First-principles data

[GFN1-xTB (tight binding)] Al3Ga3NP5 (space group Cm), uniaxial [010] strain of +2%: V/N = 21 Å3/atom
[HSE06+D3(BJ)-ATM] WMoSe4 (space group Pmmn), +1% uniaxial strain along [010], other dimensions held: calculated lowest direct band-gap energy E_dir = 1.615 eV [lab value: unstrained WMoSe4 (alloy, P63/mmc): smallest direct gap = 1.56 eV (optical absorption at room temperature)]
[PBE+D3(BJ)] MoTiS4 (space group P2/m), +2% (001) biaxial strain: lattice parameter a = 5.715 angstrom, b-axis length = 3.306 angstrom, unit cell dimension c = 6.137 angstrom, calculated density = 4.101 g cm⁻³, avg. NN distance r_NN = 2.417 angstrom, minimum first-shell distance around Ti = 2.413 angstrom
[DFT (PBEsol)] AlW6SiC4 (space group P-6m2), +2% strain along the [1-100] axis, no transverse cell relaxation: density of states N(E) averaged over approximately E_F ± 0.4 eV = 0.604 states/eV per atom, strain-induced change in total energy = 6.103 meV per atom, uniaxial stress (tension positive) = 8.019 GPa
[PBE+D3(BJ)] NbSn3S8 (space group P-6m2): V/N = 21 Å3/atom
[r2SCAN meta-GGA] AuCu3-type Sn3La, uniaxial [001] strain of +1.5%: minimum optical phonon frequency ω_min at the Γ point (imaginary modes negative) = 35.47 cm^-1
[HSE06 hybrid DFT] ferroelectric LiNbO3 (space group R3c), +1.5% biaxial strain in the (0001) plane, other dimensions held: calculated electronic band gap = 4.9 eV [lab value: unstrained LiNbO3 (R3c): band gap = 4.0 eV (approximate value)]
[PBE+D3(BJ)] ScSbSe2Te (space group R3m), +1.6% biaxial strain in the (0001) plane: V/N = 27 Å3/atom
[SCAN] Al2MgCGe (space group P3m1), uniaxial [0001] strain of +1.2%: calculated electronic band gap = 0.0 eV
[DFT (PBEsol)] InY2N3 (space group P-3m1), under 10 GPa pressure: bulk modulus B_0 = 215 GPa
[PET-OMAD-S+D3(BJ) (machine-learned potential)] Al4TeSeS2 (space group P3m1): bulk modulus B_0 = 37 GPa
[MACE-MPA-0 (machine-learned potential)] Hg3P2 (space group Ia-3): modulus of rigidity (Hill average) = 7.44 GPa, VRH Young's modulus = 20.83 GPa, C11 = 41.63 GPa, C12 = 31.17 GPa, C44 = 9.43 GPa, Voigt-Reuss-Hill Poisson ratio ν_VRH = 0.400
[PBE+D3(BJ)] BiSbTe3, sheet, under an in-plane biaxial strain of -1.5%: calculated electronic band gap = 0.9 eV
[DFT (PBEsol)] Ca5OS4 (space group I4/mmm): calculated density = 2.742 g cm⁻³, avg. NN distance r_NN = 2.619 angstrom, lattice parameter a = 3.915 angstrom, unit cell dimension c = 27.23 angstrom, average first-shell bond length around the Ca site = 2.728 angstrom
[Stillinger-Weber (force field)] CdS (space group F-43m), using the CdSe cell parameters: modulus of rigidity (Hill average) = 36.02 GPa, VRH Young's modulus = 85.14 GPa, C11 = 84.88 GPa, C12 = 24.45 GPa, C44 = 40.51 GPa, Voigt-Reuss-Hill Poisson ratio ν_VRH = 0.182 [lab value: unstrained CdS (hexagonal, P63mc): shear modulus = 15 GPa (polycrystal, 293 K), Young's modulus = 42 GPa (293 K, polycrystal average from single-crystal data), Poisson's ratio = 0.38 (polycrystal, 293 K)]
[r2SCAN meta-GGA] Ba2ZrTiO6 (space group P4/mmm): calculated electronic band gap = 2.6 eV [lab value: Ba2ZrTiO6 (alloy, Pm-3m): band gap = 3.3 eV (diffuse reflectance)]
[DFT (PBE)] AlGaIn6N8 (space group Pm), under 3 GPa pressure (remark: doubtful: the gap is so narrow that the bands may be crossed or inverted): calculated lowest direct band-gap energy E_dir = 0.098 eV
[HSEsol] AlSc3Y4N8 (space group P2/m): calculated electronic band gap = 1.0 eV
[MACE-MPA-0 (machine-learned potential)] Ni3Pd (space group C2/m): modulus of rigidity (Hill average) = 80.37 GPa, VRH Young's modulus = 212.0 GPa, Voigt-Reuss-Hill Poisson ratio ν_VRH = 0.319, longitudinal wave velocity of the polycrystalline aggregate = 5.586 km s⁻¹, isotropic aggregate V_S = 2.882 km s⁻¹, Debye temperature (elastic) = 418.2 K
[r2SCAN meta-GGA] Ti3HfSi2Ge2 (space group Pm): ΔE_f = -0.7 eV/atom
[DFT-LDA] Al2NP (space group P3m1), +2.4% (10-10) biaxial strain: calculated electronic band gap = 0.0 eV
[DFT (PBEsol)] In2BSb3 (space group P-3m1): calculated density = 7.211 g cm⁻³, avg. NN distance r_NN = 2.867 angstrom, lattice parameter a = 3.451 angstrom, unit cell dimension c = 13.53 angstrom, mean B-site bond distance (CN = 6) = 2.430 angstrom
[DFT (PBEsol)] Ni6GeSi (space group P4/mmm), -3% (001) biaxial strain (remark: doubtful): density of states N(E) averaged over approximately E_F ± 0.2 eV = 0.418 states/eV per atom
[DFT (PBEsol)] Ga2InP3 (space group R3): V/N = 22 Å3/atom